tetragonal Ti<sub>4</sub>MnAs (titanium manganese arsenide) (space group #124) | DFT-PBE | volume: 16.1 Å³/atom
Rb2TeCl3Br3 (space group R3m) | DFT-PBE | calculated smallest direct gap: 2.390 eV
smithsonite (CO<sub>3</sub>Zn), +1.5% biaxial strain in the (10-10) plane | mBJ | calculated smallest direct gap: 6.701 eV
Sn3N4 (space group I-43d) | DFT-PBE (remark: without LO-TO splitting) | highest zone-center phonon frequency: 681 cm-1
TiNb2CN2 (space group P3m1) | LDA+SOC | density of states within about 0.2 eV of the Fermi level: 0.461 states/eV per atom
SnSi2CGe2 (space group P3m1), at 10 GPa | rSCAN | density of states within about 0.4 eV of the Fermi level: 0.117 states/eV per atom
CoAg2Cu (space group R3m), -3% uniaxial strain along [0001], other dimensions held | DFT (LDA) | net magnetic moment: 0.37 μB/atom
rhombohedral PtTe (platinum telluride) (space group #166), +1.5% biaxial strain in the (0001) plane | DFT-PBE | calculated band gap: 0.00 eV; vs experiment: unstrained PtTe (R-3m): band gap 0 eV (a metal, no gap)
B2 RuTa (space group #221) | PET-OMat-S (machine-learned potential) (remark: doubtful: the cell is unstable against strain in DFT) | elastic constant C11: 218.1 GPa | elastic constant C12: 262.6 GPa | elastic constant C44: 59.55 GPa
cubic O<sub>2</sub>Zr, at 6 GPa | PBE0 | calculated smallest direct gap: 6.242 eV; vs experiment: O2Zr (monoclinic, P21/c) at ambient pressure: smallest direct gap 5.3 eV (electron energy loss spectroscopy)
cubic intermetallic NbW<sub>3</sub> (space group #225) | SevenNet-l3i5 (machine-learned potential) | bulk modulus: 306 GPa
tetragonal BrClHf (space group #129) | TPSS (remark: doubtful: it includes the strain energy of another functional's geometry) | formation energy: -0.61 eV/atom
orthorhombic ordered Hf<sub>0.5</sub>Zr<sub>0.5</sub>NbN<sub>2</sub> (space group #25) | DFT-PBEsol | density of states within about 0.2 eV of the Fermi level: 0.365 states/eV per atom
trigonal WVC<sub>2</sub> (tungsten vanadium carbide) (space group #156), on the lattice of WSiC2 | DFT-PBE | density of states within about 0.4 eV of the Fermi level: 0.497 states/eV per atom
trigonal SSe<sub>5</sub>Sn<sub>3</sub> (space group #156) | PBE+D3(BJ) | volume: 25.1 Å³/atom
YSi2NbO8 (space group I-4), +1.5% biaxial strain in the (100) plane | DFT-PBEsol (remark: doubtful: the k-points may have missed a band edge, or a crossing of bands) | mean electron effective mass: 5.09 m_e
hexagonal GaInO<sub>3</sub> (space group #194) | r2SCAN+rVV10 | calculated smallest direct gap: 2.366 eV; vs experiment: GaInO3 (β-Ga2O3 type, C2/m): band gap 3.3 eV (approximate)
cubic AlSb | optB88-vdW | Poisson's ratio (Hill average): 0.254 | Vickers hardness (empirical estimate): 4.346 GPa | longitudinal speed of sound in a polycrystal: 4.655 km/s | transverse speed of sound in a polycrystal: 2.673 km/s | elastic Debye temperature: 282.4 K; vs experiment: Poisson's ratio 0.268 (isotropic average of measured elastic constants), microindentation hardness 400 kgf/mm² (zinc blende, 20 g load, PMT-3 microhardness tester), longitudinal speed of sound 4.91 km/s, transverse speed of sound 2.84 km/s, Debye temperature 292 K
rhombohedral AgTaAs<sub>2</sub> (silver tantalum arsenide) (space group #166) | DFT-PBEsol | density: 10.07 g/cm³ | mean distance to the nearest neighbour: 2.687 Å | lattice constant a: 3.203 Å | lattice constant c: 24.42 Å | mean distance from the As site to its 3 nearest neighbours: 2.621 Å
La3Ge2N3O4 (space group I-4m2) | SevenNet-0 (machine-learned potential) (remark: without LO-TO splitting) | highest zone-center phonon frequency: 778 cm-1
monoclinic ordered PtGe<sub>0.25</sub>Si<sub>0.75</sub> (space group #6), -1.2% biaxial strain in the (100) plane | SevenNet-l3i5 (machine-learned potential) | energy relative to the unstrained cell: 2.056 meV/atom | mean in-plane stress, positive in tension: -1.706 GPa
tetragonal intermetallic MnFeNi<sub>4</sub>Pd<sub>2</sub> (space group #115) | PET-OMat-S (machine-learned potential) (remark: without LO-TO splitting) | highest zone-center phonon frequency: 255 cm-1
rock-salt CTa | PET-OMat-S (machine-learned potential) (remark: without LO-TO splitting) | highest zone-center phonon frequency: 518 cm-1
WTa3Si4 (space group Pmm2) | DFT-PBE | density of states within about 0.2 eV of the Fermi level: 0.451 states/eV per atom
monoclinic RuCo<sub>2</sub>NiSi<sub>8</sub> (ruthenium cobalt nickel silicide) (space group #8) | DFT-PBEsol | density of states within about 0.4 eV of the Fermi level: 0.351 states/eV per atom
orthorhombic SrSnS<sub>3</sub> (strontium tin sulfide) (space group #62), +3% uniaxial strain along [100] | DFT-PBEsol | calculated smallest direct gap: 0.988 eV
alpha-BiFeO<sub>3</sub>, at 7.5 GPa | DFT-HSE06 | net magnetic moment: 0.00 μB/atom; vs experiment: BiFeO3 (perovskite): saturation moment per atom 0.01 μB (in a saturating field, 5 K, weak ferromagnetism of canted antiferromagnet, epitaxial film, SQUID magnetometry)
monoclinic ordered WS<sub>1.75</sub>Se<sub>0.25</sub> (space group #6) | PBE+D3(BJ) | shortest distance from W to its first shell of neighbours: 2.401 Å | longest distance from W to its first shell of neighbours: 2.531 Å
cubic K<sub>3</sub>LaI<sub>6</sub> (potassium lanthanum iodide) (space group #225) | vdW-DF-cx (remark: doubtful) | mean electron effective mass: 1.02 m_e
cubic NZr | DFT (LDA) | volume: 11.6 Å³/atom; vs experiment: volume 11.99 Å³/atom (diffraction)
half-Heusler ErNiSb, -1.5% biaxial strain in the (001) plane | DFT-r2SCAN (remark: doubtful) | density of states within about 0.2 eV of the Fermi level: 2.003 states/eV per atom
trigonal Al<sub>2</sub>NP (space group #156) | PBE+D3 | volume: 15.0 Å³/atom